sodium manganese orthosilicate (Pc, No. 7) by r2SCAN meta-GGA → total magnetic moment per atom 0.00 μB per atom
Tl₃S₂ (Pm, No. 6) by r2SCAN+rVV10 → volumetric mass density 7.72 g cm⁻³, formation energy ΔE_cp relative to the most competing phases 18 meV/atom, cohesive energy 2.99 eV per atom
SrNdCrO₄ (107) surface (I4mm, No. 107) by r2SCAN meta-GGA (remark: may be polar) → surface energy σ 1.58 J m⁻²
ZrTi₂Ge (Cmcm, No. 63) by DFT (PBEsol) → formation energy -0.61 eV per atom
BaPd₂Sn (Pmmn, No. 59) by r2SCAN meta-GGA → volume 26.1 Å³ per atom
CaMnSnO4 (Pmc21) by HSE06 hybrid DFT → computed energy band gap 3.13 eV
Mg₂Si₃O₈ (C2/m, No. 12) by BSE on r2SCAN → X-ray linear dichroism (XLD) at the oxygen K edge 2.23 Mb, BSE core-exciton binding energy of the first O K-edge peak -1.1 eV
zirconium orthosilicate (I4₁/amd, No. 141), temperature: 300 by HSE06 hybrid DFT → component of the lattice thermal conductivity tensor along c at 300 K (DFT-HSE06, BTE) 23.66 W/m·K; vs experimental value: thermal conductivity = 4.8 W/(m K) (zircon, along c, 298 K)
BaCu₂GeSe₄ (P3₁21, No. 152) by AMSET without the carriers' screening of phonons (r2SCAN's bands fitted to HSE06's, with spin-orbit coupling) → fraction of hole scattering due to polar phonons in the pure crystal at 900 K 99 %, ratio of the maximum p-type power factor along the best axis to the worst-axis power factor at the same carrier concentration (AMSET, 900 K) 2.8, doping-optimised p-type AMSET power factor along the most favourable axis at 900 K 7.8 μW/(cm K²), electrical conductivity σ computed with AMSET for 10¹⁹ cm⁻³ hole doping at 900 K 10 S/cm, hole mobility at p = 10¹⁹ cm⁻³ and 900 K (AMSET) 6 cm²/(V s)
Li₁₂Mg₆Al (R3̄, No. 148) by r2SCAN+rVV10 → formation energy -0.02 eV per atom
KGdTe₂ (R3̄m, No. 166) by r2SCAN meta-GGA → computed energy band gap 1.70 eV
Mg₄Te₃Se (P4̄m2, No. 115), gap: G0W0, wavelength: 589, thickness: 10000 by r2SCAN meta-GGA → computed Kane energy at the minimum direct band gap 3.97 eV
HgCdTeSe (R3m, No. 160) by r2SCAN+rVV10 → volumetric mass density 6.83 g cm⁻³, formation energy ΔE_cp relative to the most competing phases 41 meV/atom, cohesive energy 2.22 eV per atom, electronic density of states at the Fermi level N(E_F) 0.00 per eV per atom
CuMg₂GaS₄ (Pmn2₁, No. 31) by r2SCAN+rVV10 → computed minimum direct band gap 2.13 eV
dmitryivanovite (calcium monoaluminate), temperature: 300 by Boltzmann equation in the hybrid HSE06 → mean phonon Γ/ω (HSE06, 300 K) 2.8 %, relative weight of the Wigner coherence term in κ_lat at 300 K (BTE with the HSE06 hybrid functional) 42.71 %
BeSiAsP (103) surface (I2₁2₁2₁, No. 24) by r2SCAN meta-GGA → surface energy σ 1.20 J m⁻²
Y₂CTe (R3̄m, No. 166), temperature: 300 by Boltzmann equation in r2SCAN → mean phonon Γ/ω (r2SCAN, 300 K) 2.4 %
Ag2ZnGeTe4 (I-4) by r2SCAN+rVV10 → volume 30.0 Å³ per atom
chalcopyrite zinc tin diphosphide (I4̄2d, No. 122) by r2SCAN+rVV10 → lattice contribution to the thermal conductivity along a at 300 K (Boltzmann transport, r2SCAN functional) 40.19 W/m·K, lattice thermal conductivity along the b axis at 300 K (BTE, r2SCAN) 40.19 W/m·K, κ_L along c at 300 K (r2SCAN-BTE) 41.42 W/m·K, phonon mean free path at 50% cumulative lattice thermal conductivity at 300 K (BTE, r2SCAN) 443.7 nm, direction-averaged phonon thermal conductivity of the isotopically pure crystal at 300 K from the Boltzmann transport equation with r2SCAN 46.81 W/m·K, relative weight of four-phonon processes in the scattering of heat-conducting phonons at 300 K (r2SCAN Boltzmann transport) 15.7 %; vs experimental value: thermal conductivity = 4.2 W/(m K) (polycrystal, 300 K, flash thermal diffusivity)
wolframite-type magnesium tungsten oxide by strained cells' stresses (r2SCAN) → longitudinal modulus used as AMSET input 239 GPa
YTaC₂ (R3̄m, No. 166) by r2SCAN meta-GGA → elastic shear modulus 165 GPa, E-modulus 397 GPa
BaAg6Ge2 (P4/mmm), (001) surface by r2SCAN+rVV10 → vacuum work function 2.06 eV
scheelite-type YVO4 (I41/a) by HSE06 hybrid DFT → computed minimum direct band gap 4.40 eV, computed band gap with SOC 4.40 eV; vs experimental value: YVO4 (I41/amd): optical gap = 3.7 eV (powder, 295 K, inflection point of the photoluminescence excitation edge), band gap = 3.8 eV
Cd4SeS3 (Pmn21) by r2SCAN+rVV10 → computed energy band gap 1.46 eV
mercury(I) tungstate (010) surface (C2/c, No. 15) by r2SCAN+U → VBM depth below vacuum 7.07 eV
SrHfN₂ (P4/nmm, No. 129) by G0W0 with spin-orbit coupling → computed energy band gap 2.79 eV
ThAuAl₂ (Cmcm, No. 63) by r2SCAN meta-GGA → volumetric mass density 9.37 g cm⁻³, formation energy ΔE_cp relative to the most competing phases -28 meV/atom, cohesive energy 4.83 eV per atom, electronic density of states at the Fermi level N(E_F) 0.45 per eV per atom
Sc₃GaO₆ (Cmc2₁, No. 36) by r2SCAN meta-GGA → total magnetic moment per atom 0.00 μB per atom
NaDyO₂ (C2/c, No. 15) by r2SCAN meta-GGA (remark: 4f moments left out) → total magnetic moment per atom 0.00 μB per atom
Sc₅GeTe₅ (C2/m, No. 12) by r2SCAN, from the optical spectrum → free-carrier plasma energy 2.62 eV
Pb₄SnTeS₄ (R3m, No. 160) by r2SCAN+rVV10 → incompressibility 55 GPa
Zn₂InSbN₄ (Pmn2₁, No. 31), temperature: 300, mass of: Zn, mass: 24.3 by Boltzmann equation in the hybrid HSE06, with Zn's mass set to 24.3 → wave-like tunneling fraction of κ_L at 300 K from the HSE06 Boltzmann transport equation with one element's atomic mass altered 0.30 %, four-phonon scattering fraction for heat-carrying phonons at 300 K (BTE, HSE06, one element's mass changed) 4.3 %, Λ_50% of κ_L accumulation (300 K, BTE, HSE06, one element's mass changed) 334.1 nm, κ_L along a at 300 K (HSE06 BTE, one element's mass changed) 55.99 W/m·K, BTE-calculated LTC along the b axis at 300 K using the HSE06 hybrid functional with one element assigned a different mass 36.97 W/m·K, lattice thermal conductivity along the c axis at 300 K (BTE, HSE06) with the atomic mass of one element altered 43.92 W/m·K